| formula | space group | case | measured | method | remark | result |
|---|---|---|---|---|---|---|
| LiIO3 | P63 | - | band gap = 4.0 eV (298 K) | DFT-PBE | - | calculated widest band gap in the vicinity of the Fermi level 3.388 eV; calculated E_LUMO − E_HOMO 3.388 eV |
| Ta2C | - | (10-10) film, about 8 Å thick, with W for the outermost Ta | - | WC | - | calculated bandgap 0.00 eV |
| zinc-blende beryllium telluride | - | (110) surface, film 7.9 angstroms in thickness | - | DFT-PBEsol | - | E_surf 0.53 J/m2 |
| magnesium gallium aluminum oxide (Mg2GaAl3O8) | #8 | - | - | hybrid DFT (HSE06) | - | calculated widest band gap in the vicinity of the Fermi level 5.182 eV; calculated E_LUMO − E_HOMO 5.182 eV |
| WMo2 | P-3m1 | Nb substituting for W, under +1.2% of biaxial strain in the (0001) plane ({111} on the underlying cubic axes), 16.7% Nb | - | vdW-DF-cx | - | density of states N(E) averaged over approximately E_F ± 0.4 eV 0.550 states/eV per atom |
| ordered Hf0.5Ti0.5O2 | #14 | - | - | DFT-PBE | - | volume 11.7 A^3/atom |
| intermetallic TiGa3 | - | (100) surface slab, t ≈ 8 Å, outermost Ga atoms replaced with Si | - | DFT-PBEsol | - | work function φ 4.48 eV |
| ordered Bi2Se0.5S2.5 | #6 | - | - | PBE+D3(BJ) | - | electron effective mass m* 0.18 m_e |
| InGa2P2As | #44 | (010) surface, film 4.0 angstroms in thickness | - | PW91 | - | E_vac − E_CBM 3.78 eV |
| ordered Rb0.5K0.5Ba3 | #187 | - | - | r²SCAN+D4 | - | density of states N(E) averaged over approximately E_F ± 0.4 eV 1.530 states/eV per atom |
| intermetallic PdNi | #59 | - | - | DFT-PBE | - | density of states N(E) averaged over approximately E_F ± 0.2 eV 1.607 states/eV per atom; spin polarisation near the Fermi level -80.08 %; arithmetic mean of the Voigt and Reuss shear moduli 59.22 GPa; aggregate Young's modulus Y (VRH) 159.7 GPa; largest atomic spin magnetic moment 0.812 μ_B; ν_H 0.348 |
| tantalum tungsten sulfide (TaWS4) | #187 | substitutional niobium impurity at the tantalum site, 1/4 substitution | - | rev-vdW-DF2 | - | substitutional energy -0.06 eV |
| sodium tetraselenophosphate | #114 | - | - | PBE0@PBE | - | calculated E_g (direct) 2.745 eV |
| Pt | - | (001) film, about 10 Å thick, with Rh for the outermost Pt | - | DFT-PBE | - | work function φ 5.16 eV |
| Ni3IrSi4 | Pm | As substituting for Si (site 4 of 4), 1 in 16 | - | DFT-PBE | doubtful: it includes the strain energy of another functional's geometry | substitutional energy 0.73 eV |
| W3MoS8 | P-6m2 | Ta substituting for W (site 1 of 2), 16.7% Ta | - | DFT (LDA) | doubtful | total magnetic moment per cell 0.052 μ_B; largest atomic spin magnetic moment 0.029 μ_B |
| ordered Sn0.25Si0.75O2 | #12 | - | - | DFT (r2SCAN) | - | a 8.559 Å; unit-cell edge length b 5.666 Å; lattice parameter c 4.346 Å; crystallographic density D_x 5.217 g/cm^3; mean distance to the closest neighbouring atom 1.804 Å; mean nearest-neighbour (NN) distance of tin for a coordination number of 6 2.012 Å |
| ZrSi2 | Fddd | (110) surface, 6.6 Å film | - | DFT-PBE | - | density of states N(E) averaged over approximately E_F ± 0.2 eV 0.596 states/eV per atom |
| cubic ReO3 | Pm-3m | neutral O vacancy, 32-atom cell | - | DFT (LDA) | doubtful | density of states N(E) averaged over approximately E_F ± 0.4 eV 0.321 states/eV per atom |
| B6C3SeS2 | - | substitutional tellurium impurity at the sulfur site in a sheet, 1/6 substitution | - | DFT-PBE | doubtful | E_vac − E_CBM 3.60 eV |
| 2H Cu3Al martensite | - | - | - | DFT-PBE | - | density of states N(E) averaged over approximately E_F ± 0.2 eV 0.326 states/eV per atom |
| TiO2-II | Pbcn | (100) surface, 6.8 Å film | TiO2 (rutile, P42/mnm): mean surface energy = 2.2 J/m² (calorimetry) | Buckingham (force field) | - | E_surf 2.42 J/m2 |
| intermetallic Mo2Cr | #139 | (110) surface, film 4.3 angstroms in thickness | - | DFT-PBE | doubtful | work function φ 4.43 eV |
| PtCoO2 delafossite | - | - | - | PET-OMat-S (machine-learned potential) | - | volume 10.5 A^3/atom |
| CrB | Cmcm | (001) surface, 14.5 Å film | - | DFT-PBEsol | - | magnetic moment per atom 0.13 μ_B/atom |
| ordered WSe1.5Te0.5 | #26 | 2D sheet, 1-layer-thick film | - | PBE+D3(BJ) | doubtful | E_vac − E_CBM 3.68 eV |
| Ba4ZrSnTi2O12 | Pmm2 | - | - | PBE0 | - | calculated bandgap 4.96 eV |
| tin monoxide | #31 | 2D sheet, 2 ML | SnO (P4/nmm): optical gap = 4.2 eV (nanostructure, 1 layer, electron energy-loss onset) | HSE06@PBE | - | calculated bandgap 2.90 eV |
| iron cobalt boride (FeCoB2) | #38 | - | - | DFT-PBE | - | magnetic moment per atom 0.21 μ_B/atom |
| TlBiSeTe | R3m | neutral Te-on-Tl antisite, 28-atom cell, from the pure elements | - | DFT-PBEsol | - | defect formation enthalpy ΔH_f 1.57 eV |
| SnGe | F-43m | - | - | PW91 | - | volume 30.1 A^3/atom |
| TaNbTiN3 | P-6m2 | - | - | DFT-PBE | - | density of states N(E) averaged over approximately E_F ± 0.4 eV 0.361 states/eV per atom |